First-principles data

C10H4Br4N2 (#9) (at 6 GPa) was studied in HSE06+D3(BJ), where its volume per atom equals 12 A^3/atom. Experimentally, C10H4Br4N2 (Cc) at ambient pressure has a volume of 15.21 Å³/atom (110 K, diffraction).